* AlBN2 [Pmm2]: GW (G0W0 from PBEsol) theoretical smallest direct gap 4.298 eV
* HgZnSeTe [R3m], -3% uniaxial strain along [0001]: DFT-PBE mean transverse strain 0.839 %
* lithium vanadium zinc oxide Li$_4$V$_3$Zn$_3$O$_{12}$ [F222]: PBE+U net magnetic moment 0.04 μB/atom
* hafnium zirconium boride HfZrB$_2$ [P4/mmm]: PET-MAD-S 1.6 (machine-learned potential) (remark: without LO-TO splitting) highest zone-center phonon frequency 477 cm-1
* ilmenite-type cobalt(II) titanate: DFT-PBE volume 10.4 Å³/atom; vs lab value: volume 10.31 Å³/atom (diffraction)
* Zr$_3$MnFe$_8$ intermetallic [R3m]: DFT-PBE net magnetic moment 1.39 μB/atom
* yttrium gallium nitride Y$_2$GaN$_3$ [I4/mmm]: DFT-PBE hole mass (harmonic mean over directions) 0.372 m_e
* FePtNi$_2$ intermetallic [Pmmm]: DFT-PBEsol net magnetic moment 1.07 μB/atom